According to HSEsol, AlAs (aluminum arsenide) has a calculated lowest direct bandgap of 2.90 eV, a calculated energy gap including spin-orbit interaction of 1.89 eV and a ρ of 3.75 g cm⁻³. Experiment gives AlAs (F-43m) a smallest direct gap of 3.02 eV (298 K, at zone centre), a band gap of 2.15 eV (zinc blende, 300 K, indirect) and a density of 3.7 g/cm³.
At the HSE06 level, Y$_{4}$Ga$_{2}$O$_{9}$ (yttrium gallium oxide) [P2$_{1}$/c, #14] shows a calculated lowest direct bandgap of 5.33 eV.
At the HSE06 level, CuHg$_{2}$GaSe$_{4}$ (copper mercury gallium selenide) [I$\bar{4}$2m, #121] shows a calculated lowest direct bandgap of 0.51 eV, a calculated energy gap including spin-orbit interaction of 0.41 eV, a ρ of 6.89 g cm⁻³ and an energy relative to the most stable decomposition products of 16 meV atom⁻¹.
According to HSE06, triclinic In₂GaAlSiTe₄ [P1, no. 1] has a calculated lowest direct bandgap of 1.98 eV.
According to HSE06, ZnHgSi$_{2}$As$_{4}$ [I$\bar{4}$2m, #121] has a calculated lowest direct bandgap of 0.36 eV.
At the HSE06 level, Al$_{2}$GeO$_{5}$ [I4$_{1}$/amd, #141] shows a calculated lowest direct bandgap of 5.87 eV and a ρ of 4.02 g cm⁻³.
At the r2SCAN+U level, Ca2CuNi2V3O12 [Iba2] shows a calculated lowest direct bandgap of 1.20 eV.
According to HSE06, ZnMnS$_{2}$ (zinc manganese sulfide) [P$\bar{4}$m2, #115] has a calculated lowest direct bandgap of 3.46 eV, a ρ of 3.64 g cm⁻³ and an energy relative to the most stable decomposition products of 10 meV atom⁻¹.
According to HSE06, Gd2Hf4O11 [Cm] has a calculated lowest direct bandgap of 6.12 eV and a calculated energy gap including spin-orbit interaction of 5.89 eV.
According to HSE06, Cd$_{4}$SeS$_{3}$ [Pm$\bar{3}$m, #221] has a calculated lowest direct bandgap of 1.69 eV, a calculated energy gap including spin-orbit interaction of 0.71 eV, a ρ of 6.19 g cm⁻³ and an energy relative to the most stable decomposition products of 153 meV atom⁻¹.
According to r2SCAN+U+rVV10, beta-V2O5 [P21/m] has a calculated lowest direct bandgap of 2.20 eV. Measurements on V2O5 (Pmmn) find a smallest direct gap of 2.3 eV (powder, diffuse reflectance).
At the HSE06 level, MoSb$_{2}$O$_{6}$ [Aea2, #41] shows a calculated lowest direct bandgap of 2.62 eV.
At the r2SCAN+U level, MoF$_{4}$ (molybdenum fluoride) [Fdd2, #43] shows a calculated lowest direct bandgap of 2.15 eV.
At the HSE06 level, Si$_{4}$ON$_{4}$ [Pmc2$_{1}$, #26] shows a calculated lowest direct bandgap of 4.60 eV.
According to HSE06, Ca$_{2}$PtH$_{2}$ (calcium platinum hydride) [P$\bar{3}$m1, #164] has a calculated lowest direct bandgap of 0.89 eV and a ρ of 5.12 g cm⁻³.
At the r2SCANh level, LiNbB$_{2}$O$_{6}$ [R$\bar{3}$, #148] shows a calculated lowest direct bandgap of 4.72 eV, a calculated energy gap including spin-orbit interaction of 4.71 eV, a ρ of 3.70 g cm⁻³ and an energy relative to the most stable decomposition products of 73 meV atom⁻¹.
At the HSE06 level, (SF3)(BF4) [P3m1] shows a calculated lowest direct bandgap of 7.45 eV.
At the HSE06 level, AuScO$_{2}$ (gold scandium oxide) [R$\bar{3}$m, #166] shows a calculated lowest direct bandgap of 2.95 eV.
According to r2SCAN, Sc$_{3}$GaO$_{6}$ (scandium gallium oxide) [R$\bar{3}$, #148] has a calculated lowest direct bandgap of 5.06 eV.
At the HSE06 level, monoclinic HoCo₃O₆ [C2/m] (remark: 4f levels left out) shows a calculated lowest direct bandgap of 4.24 eV.
According to HSE06, GaAl$_{3}$N$_{4}$ (gallium aluminum nitride) [P3m1, #156] has a calculated lowest direct bandgap of 4.74 eV and a calculated energy gap including spin-orbit interaction of 4.73 eV. Measurements on GaAl3N4 (alloy, P63mc) find a band gap of 5.2 eV (film, doped, 295 K, photoluminescence).
According to HSE06, CaFe2O4-type Y$_{2}$SrO$_{4}$ has a calculated lowest direct bandgap of 5.31 eV. Experiment gives it a band gap of 6.1 eV (vacuum-ultraviolet reflectance).
According to HSE06, GaSb (gallium antimonide) has a calculated lowest direct bandgap of 0.77 eV. In experiments on it, the band gap is 0.7 eV (ZnS type, 298 K).
At the B3LYP level, Al$_{3}$CuPt$_{2}$Ti$_{3}$Li$_{2}$ [Imm2, #44] shows a calculated lowest direct bandgap of 1.25 eV and a ρ of 6.86 g cm⁻³.
According to HSE06, BNSO5F2 [P1] has a calculated lowest direct bandgap of 3.37 eV.
According to HSE06, Cs$_{2}$InAlSe$_{4}$ (cesium indium aluminum selenide) [C2/c, #15] has a calculated lowest direct bandgap of 2.85 eV.
At the HSE06 level, K2Na2CaP14 [R-3] shows a calculated lowest direct bandgap of 2.70 eV and a ρ of 1.79 g cm⁻³.
At the HSE06 level, LaInB$_{2}$O$_{6}$ [R$\bar{3}$, #148] shows a calculated lowest direct bandgap of 6.36 eV.
At the HSE06 level, Na$_{3}$Ba$_{2}$NbP$_{4}$ (sodium barium niobium phosphide) [Cmc2$_{1}$, #36] shows a calculated lowest direct bandgap of 1.90 eV and a ρ of 3.27 g cm⁻³.
According to HSE06, Ho$_{6}$ReO$_{12}$ (holmium rhenium oxide) [P2$_{1}$/c, #14] (remark: 4f levels left out) has a calculated lowest direct bandgap of 2.20 eV.
According to HSE06, SnMgAsP [Pna2$_{1}$, #33] has a calculated lowest direct bandgap of 1.69 eV.
According to r2SCANh, NiPd$_{3}$O$_{8}$ (nickel palladium oxide) [R$\bar{3}$m, #166] has a calculated lowest direct bandgap of 2.55 eV and a ρ of 5.80 g cm⁻³.